Computed values

| compound | space group | case | experiment | theory | remark | volume [Å³/atom] |
|---|---|---|---|---|---|---|
| SiPCl | P1 | - | - | r²SCAN+D3(BJ) | - | 26.2 |
| cubic Ba2HfO6Zr | Fm-3m | - | - | MACE-MPA-0 (machine-learned potential) | - | 15.1 |
| rock-salt SnTe | Fm-3m | +2.4% uniaxial deformation along [110] | unstrained SnTe (Fm-3m): volume 31.11 Å³/atom (diffraction) | DFT (LDA) | - | 31.1 |
| ilmenite-type GeMgO3 | R-3 | - | volume 9.67 Å³/atom (diffraction) | DFT-PBEsol | - | 9.8 |
| tetragonal Se2Sn | P42/mnm | - | Se2Sn (P-3m1): volume 25.64 Å³/atom (diffraction) | DFT-PBEsol | - | 27.5 |
| trigonal Al2InP3 | P3m1 | - | - | MACE-MPA-0 (machine-learned potential) | - | 22.5 |
| orthorhombic LaSb2 | Cmcm | - | - | CHGNet 0.3.0 (machine-learned potential) | doubtful: it relaxed to a cell whose proportions differ from the given one's by over 8% | 30.2 |
| graphite (C) | P63/mmc | +1% biaxial strain in the (0001) plane | unstrained C (P63/mmc): volume 8.82 Å³/atom (diffraction) | GFN1-xTB (tight binding) | - | 8.7 |
| orthorhombic Hf2NbY | Pmm2 | - | - | DFT-PBE | - | 23.1 |
| Cd3HgZn2S6 | Cm | -1.2% uniaxial strain along [100] | - | DFT-PBE | - | 24.1 |
| orthorhombic HfO6Pb2Ti | Amm2 | at p = 1.5 GPa | - | DFT-PBE | - | 13.6 |
| GaAlN2 | P3m1 | +2% biaxial strain in the (11-20) plane | - | DFT-PBEsol | - | 11.2 |
| FePtNi2 | Pmmm | +2.4% biaxial strain in the (001) plane | - | DFT (LDA) | - | 11.9 |
| hexagonal CoGa3Gd3Pd2 | P-6 | - | - | PBE+U | - | 19.7 |
| monoclinic CdHgS2 | Cm | +1% uniaxial deformation along [100] | - | Stillinger-Weber (force field) | - | 25.1 |
| rock-salt SiC | Fm-3m | - | SiC (R3m): volume 10.36 Å³/atom (diffraction) | DFT-PBEsol | - | 8.2 |
| 2H beta-GaSe | - | at p = 0.5 GPa | GaSe (P63/mmc) at ambient pressure: volume 24.13 Å³/atom (diffraction) | DFT (LDA) | - | 23.2 |
| rhombohedral SZr3 | R-3c | - | - | DFT-r2SCAN | - | 21.8 |
| orthorhombic CN2NbTaV | Amm2 | ε_biax = -3% in the (010) plane | - | DFT-PBEsol | - | 10.3 |
| orthorhombic PtSi2Ti | Pmn21 | ε_biax = -1.5% in the (001) plane | - | DFT-PBE | - | 14.4 |
| CuPt-ordered AlAs2Ga | - | - | - | DFT-PBEsol | - | 22.8 |
| TiRuO3 | R3c | - | - | SevenNet-l3i5 (machine-learned potential) | doubtful: it relaxed to a cell whose proportions differ from the given one's by over 8% | 10.4 |
| antiperovskite Sr3PbO | Pm-3m | - | volume 27.32 Å³/atom (diffraction) | DFT-PBEsol | - | 26.9 |
| trigonal Hf2SSe3 | P3m1 | ε_biax = -1% in the (0001) plane | - | PBE+D3(BJ) | - | 23.2 |